Computed values

At the r2SCAN-L level, copper(II) oxide (#131) (+0.75% biaxial strain in the (110) plane) shows an average volume per atom of 11.0 Å³ per atom. When unstrained CuO (C2/c) is measured, the volume is 10.13 Å³/atom (diffraction).
At the DFT-r2SCAN level, Pb3Sn2ZnTe6 (C2/m) shows an average volume per atom of 32.3 Å³ per atom.
At the PET-MAD-S 1.6 (machine-learned potential) level, Sr₂AuZn (#11) (-1.5% biaxial strain in the (001) plane) shows an average volume per atom of 29.8 Å³ per atom.
According to DFT-r2SCAN, Hf₂VIn (#123) has an average volume per atom of 19.6 Å³ per atom.